compound  space group  system  functional  calculated widest gap near the Fermi level [eV]  calculated gap between filled and empty levels [eV]  experiment
trigonal WMoS2Se2  P3m1  Ti-on-Mo substitution, substituted fraction x = 1/4  PBE  0.419  0.000  WMoS2Se2 (alloy, P63/mmc): optical gap 1.74 eV (nanostructure, UV-Vis absorbance)